First-principles data

| Formula | Symmetry | Case | Functional | Result | measured |
|---|---|---|---|---|---|
| GdPdP | P63/mmc | - | r²SCAN | E_f -1.35 eV atom⁻¹ | - |
| Sr3Pd2As2 | Imm2 | (001) surface | r²SCAN | E_surf 0.42 J/m^2 | - |
| PbMgTeO6 | P312 | - | r²SCAN | theoretical minimum vertical gap between the valence and conduction bands 0.68 eV | - |
| Li2CaO2 | P-3m1 | - | r²SCAN | ρ_calc 2.75 g/cm³; E_hull (compound itself excluded from the hull) 12 meV atom⁻¹; energy of cohesion 4.65 eV atom⁻¹ | - |
| ZrSiSe | P4/nmm | - | r2SCAN+rVV10 | atomic volume 18.6 Å^3/atom | volume 18.30 Å³/atom (diffraction) |
| Au2TlP2 | Cmcm | - | r²SCAN | net magnetization 0.00 Bohr magnetons per atom | - |
| ZrNCl | P-3m1 | - | HSE06 | theoretical minimum vertical gap between the valence and conduction bands 3.13 eV | ZrNCl (R-3m): smallest direct gap 3.4 eV (at an unstated temperature, by optical absorption) |
| Rh3Ir | Pmma | - | PBE | net magnetization 0.00 Bohr magnetons per atom | - |